C5Y4 [P2/m], spin-restricted by r2SCAN → cell volume per atom 16.1 Å³/atom
Co4Rh [P21/m] by r2SCAN → cell volume per atom 11.4 Å³/atom
NiSiSr2 [Cmcm] by r2SCAN → cell volume per atom 24.6 Å³/atom
Ca2GeZn5 [P21/m] by r2SCAN+rVV10 → cell volume per atom 18.4 Å³/atom
BaO5Tm2Zn [Pnma] by HSE06 → cell volume per atom 13.3 Å³/atom [measured: volume = 13.57 Å³/atom (diffraction)]
Ba2Ge4Ni5 [C2/m] by r2SCAN → cell volume per atom 19.1 Å³/atom
As2Ca2PPt4 [I-4m2] by r2SCAN → cell volume per atom 18.9 Å³/atom
Er2AsCl2 [P-3m1] by r2SCAN+D4 → cell volume per atom 25.0 Å³/atom
AgAlMg2 [Cmcm] by r2SCAN → cell volume per atom 18.9 Å³/atom
As2Ge2Hf3Pd4 [Immm] by r2SCAN → cell volume per atom 17.0 Å³/atom
B3 titanium carbide by r2SCAN → cell volume per atom 13.1 Å³/atom [measured: TiC (Fm-3m): volume = 10.13 Å³/atom (diffraction)]
LiSH [Pcca] by r2SCAN+rVV10 → cell volume per atom 15.4 Å³/atom [measured: LiSH (Ama2): volume = 15.90 Å³/atom (diffraction)]
Cu16Fe7MnSe32Sn8 [I-42m] by r2SCAN → cell volume per atom 23.1 Å³/atom
CaBiSe2F [P4/nmm] by HSE06+D3 → cell volume per atom 22.7 Å³/atom
Te4Ti2V [C2/m] by r2SCAN → cell volume per atom 25.0 Å³/atom
rhombohedral antimony telluride [R-3m] by vdW-DF-cx → cell volume per atom 31.9 Å³/atom [measured: volume = 31.97 Å³/atom (302 K, diffraction)]
AlGa3In28O48 [P-1] by r2SCAN → cell volume per atom 12.6 Å³/atom
Ba3O12SrW2Zn2 [R3m] by r2SCAN+rVV10 → cell volume per atom 13.1 Å³/atom
Bi3AlO6 [Cmc21] by HSE06 → cell volume per atom 15.5 Å³/atom
Cl6Na2Th [P42/mnm] by HSE06 → cell volume per atom 30.1 Å³/atom
LaMn6Sn6 [P6/mmm] by r2SCAN → cell volume per atom 20.6 Å³/atom
Ge4HfNi15 [P4/mmm] by r2SCAN → cell volume per atom 11.3 Å³/atom
BiNb8Rh23 [P4/mmm] by r2SCAN → cell volume per atom 14.8 Å³/atom
CaO6SnTi2 [Amm2] by PBEsol → cell volume per atom 12.6 Å³/atom